formula, space group, system, functional, remark, result, observed
Ca2Pd2Li, "Immm, #71", -, DFT-r2SCAN, -, dimensionless electron–phonon coupling λel-ph 0.153; 300 K electron mean free path 23.81 nm, -
CaIr2B2, "Fddd, #70", -, DFT-PBEsol, -, dimensionless electron–phonon coupling λel-ph 0.193; 300 K electron mean free path 12.14 nm, -
beta-Sn, I41/amd, +2.4% biaxial strain in the (100) plane, DFT-r2SCAN, -, dimensionless electron–phonon coupling λel-ph 1.115; 300 K electron mean free path 6.683 nm, unstrained Sn (I41/amd): electron–phonon coupling constant = 0.72 (inversion of superconducting tunnelling spectra)
L12 NbZn3, -, -, DFT-PBEsol, -, dimensionless electron–phonon coupling λel-ph 0.174; 300 K electron mean free path 14.45 nm, -
TiGe, "Cmcm, #63", -, DFT-PBEsol, -, dimensionless electron–phonon coupling λel-ph 0.202; 300 K electron mean free path 8.425 nm, -
Sc2IrAg, "Fm-3m, #225", in the unit cell of Sc2IrCu, DFT-r2SCAN, -, dimensionless electron–phonon coupling λel-ph 0.194; 300 K electron mean free path 14.73 nm, -
MoAl2, Pmmn, -, DFT-r2SCAN, -, dimensionless electron–phonon coupling λel-ph 0.326; 300 K electron mean free path 12.11 nm, -
Ni2CuAl5, "Pm, #6", -, DFT-r2SCAN, -, dimensionless electron–phonon coupling λel-ph 0.362; 300 K electron mean free path 9.567 nm, -
MgScRh4, "F-43m, #216", in the unit cell of MgLaRh4, DFT-PBEsol, -, dimensionless electron–phonon coupling λel-ph 0.722; 300 K electron mean free path 2.706 nm, -
WNb2C3, Cm, -, DFT-r2SCAN, -, dimensionless electron–phonon coupling λel-ph 1.016; 300 K electron mean free path 2.036 nm, -
Pt2GeSi, "Pmn2_1, #31", in the unit cell of Ni2GeSi, DFT-r2SCAN, -, dimensionless electron–phonon coupling λel-ph 0.298; 300 K electron mean free path 13.52 nm, -
MgRuRhSi, "F-43m, #216", -, DFT-r2SCAN, -, dimensionless electron–phonon coupling λel-ph 0.134; 300 K electron mean free path 32.84 nm, -
HfTa2W3, "Cmm2, #35", in the unit cell of TiTa2W3, DFT-r2SCAN, -, dimensionless electron–phonon coupling λel-ph 1.121; 300 K electron mean free path 4.313 nm, -
YAg2In, "Fm-3m, #225", -, DFT-r2SCAN, -, dimensionless electron–phonon coupling λel-ph 0.395; 300 K electron mean free path 8.174 nm, -
HfRhSi2, "Pmn2_1, #31", in the unit cell of HfNiSi2, DFT-PBEsol, -, dimensionless electron–phonon coupling λel-ph 0.640; 300 K electron mean free path 3.489 nm, -
HfGe, "Fm-3m, #225", -, DFT-PBEsol, -, dimensionless electron–phonon coupling λel-ph 0.246; 300 K electron mean free path 10.35 nm, -
NbNiSn, "F-43m, #216", -, DFT-r2SCAN, -, dimensionless electron–phonon coupling λel-ph 0.737; 300 K electron mean free path 1.599 nm, -
PdNiCu4, "P4/mmm, #123", -, DFT-r2SCAN, doubtful, dimensionless electron–phonon coupling λel-ph 0.116, -
WTiSiGe, "Pmm2, #25", -, DFT-r2SCAN, -, dimensionless electron–phonon coupling λel-ph 0.444; 300 K electron mean free path 6.109 nm, -
PtPd5, "P-6m2, #187", in the unit cell of PtAg5, DFT-PBEsol, doubtful, dimensionless electron–phonon coupling λel-ph 0.905, -
La2AlSi2, Immm, on the lattice of La2InSi2, DFT-r2SCAN, -, dimensionless electron–phonon coupling λel-ph 0.855; 300 K electron mean free path 2.964 nm, -
Zr2MoPd, "Fm-3m, #225", -, DFT-r2SCAN, -, dimensionless electron–phonon coupling λel-ph 0.124; 300 K electron mean free path 16.41 nm, -
TiRh, "Cmmm, #65", -, DFT-r2SCAN, -, dimensionless electron–phonon coupling λel-ph 0.772; 300 K electron mean free path 3.317 nm, -
Ba2SrNa, "Cmmm, #65", -, DFT-r2SCAN, -, dimensionless electron–phonon coupling λel-ph 0.321; 300 K electron mean free path 7.320 nm, -